| Compound | Space group | System | Functional | Remark | Result | expt. |
|---|---|---|---|---|---|---|
| ordered InAs0.8Sb0.2 | Cm | neutral point defect In_i, 30-atom host supercell | r2SCAN | - | displacement d_max of the most displaced host atom 0.296 angstrom | - |
| Ca2NH (calcium nitride hydride) | R-3m | (11-20) surface, film 7.1 angstroms in thickness | r2SCAN | - | ionization potential 2.89 eV | - |
| RhAl3 | P63/mmc | - | PET-OMAD-S (machine-learned potential) | - | atomic volume 15.1 A^3/atom | - |
| AgAuK2O4(010) surface | Amm2 | film 4.3 angstroms in thickness | HSE06 | - | specific surface energy 0.16 J/m2 | - |
| AsPd3Se(100) surface | C2/m | film 15.3 angstroms in thickness | LDA | - | electron work function 5.05 eV | - |
| Al4Co2PtRu(11-20) surface | R-3m | film 10.3 angstroms in thickness | r2SCAN | - | electron work function 4.89 eV | - |
| BrRhTe | - | neutral point defect Va_Rh in a sheet, 36-atom host supercell | r2SCAN | doubtful | electron work function 5.74 eV | - |
| Al2Ni2Si2TaTi | Pmm2 | - | MACE-MPA-0 (machine-learned potential) | - | atomic volume 13.9 A^3/atom | - |
| Ag2V3 | I4/mmm | - | HSE06 | - | near-Fermi-level density of states (DOS, window half-width ≈ 0.2 eV) 0.550 states/eV per atom | - |
| AuCuO2(10-10) surface | P63/mmc | film 7.7 angstroms in thickness | optPBE-vdW | - | electron work function 6.08 eV | - |
| SbSc4Te3(100) surface | I4/mmm | film 8.7 angstroms in thickness | LDA | - | near-Fermi-level density of states (DOS, window half-width ≈ 0.2 eV) 0.636 states/eV per atom | - |
| Ca3Ag2Zn | Cmmm | (100) surface, 5.1 Å film | r2SCAN | - | electron work function 2.69 eV | - |
| Mg4TeS3 | Cm | - | r2SCAN | - | atomic volume 25.0 A^3/atom | - |
| ordered CdSn0.5Ge0.5As2(100) surface | I-4 | film 9.0 angstroms in thickness | PBEsol | - | EA 4.33 eV | - |
| InMgN2Ti4(11-20) surface | P-6m2 | film 4.6 angstroms in thickness | r2SCAN | - | specific surface energy 1.93 J/m2 | - |
| LaLuO3 | Pnma | Sr substituting for La, 1 in 8 | PET-OMat-S (machine-learned potential) | - | substitutional energy 2.61 eV | - |
| 5H-AlCaSi | P-6m2 | point defect Sn_Si (site 3 of 3), 1 out of 20 | HISS | - | near-Fermi-level density of states (DOS, window half-width ≈ 0.4 eV) 0.235 states/eV per atom | - |
| Mg5Sn2 | C2/c | neutral Mg-on-Sn antisite, 28-atom cell | PBEsol | - | near-Fermi-level density of states (DOS, window half-width ≈ 0.4 eV) 0.362 states/eV per atom | - |
| AlCMnSc2 | C2/m | - | r2SCAN | - | lattice parameter a 6.432 angstrom; length of lattice vector b 6.429 angstrom; c lattice constant 3.697 angstrom; calculated density 3.993 g/cm³; mean distance to the closest neighbouring atom 2.235 angstrom; mean nearest-neighbour (NN) distance of aluminum for a coordination number of 12 3.025 angstrom | - |
| NbNi3(0001) surface | P63/mmc | film 8.5 angstroms in thickness | r²SCAN+rVV10 | - | electron work function 4.95 eV | - |
| M-YTaO4 | C2/c | - | mBJ | - | theoretical max. energy gap near E_F 5.362 eV; theoretical ε(lowest unoccupied) − ε(highest occupied) 5.362 eV | optical gap = 5.0 eV (single crystal, absorption edge from Tauc plots of polarized transmittance) |
| WPt3 | P63/mmc | - | MACE-MPA-0 (machine-learned potential) | - | formation energy per atom -0.23 eV per atom | - |
| BiPO4 | Cmcm | (100) surface, 7.0 Å film | HSE06 | - | EA 1.73 eV | - |
| CeNaSe2 | R-3m | neutral point defect Va_Na, vs. pure elements, 28 atoms/cell | PBEsol | - | formation enthalpy 1.47 eV | - |
| CaAl2Se4 | Cccm | neutral Al interstitial, 28-atom cell, from the pure elements | HSE06 | doubtful: it includes the strain energy of another functional's geometry | formation enthalpy 2.76 eV | - |
| CrPPd(10-10) surface | P-62m | film 5.5 angstroms in thickness | PBEsol | - | electron work function 4.31 eV | - |
| marrite (AgAsPbS3) | - | (001) surface, film 10.9 angstroms in thickness | WC | - | EA 3.76 eV | - |
| S3Te4Zn7 | Imm2 | - | r2SCAN | - | m_h* (harmonic average over directions) 0.289 m_e | - |
| Co2Cu3Ti3 | P-62m | point defect Pd_Cu, 1 out of 9 | r2SCAN | - | substitutional energy -0.95 eV | - |
| ordered MgGa0.5AlIn0.5O4 | Cm | - | PBEsol | doubtful | m_h* (harmonic average over directions) 1.948 m_e | - |
| La2NiTiO6 | P21/c | - | PBEsol+DMFT | - | max. long-lived d moment (PM state) 1.849 Bohr magnetons; max. instantaneous d moment 1.896 Bohr magnetons | - |
| PtNi4Cu4 | I4/mmm | (100) surface, 3.8 Å film | PBEsol | - | mean distance to the closest neighbouring atom 2.389 angstrom; slab thickness between the outermost nuclei 2.432 angstrom; minimum interatomic distance 2.319 angstrom | - |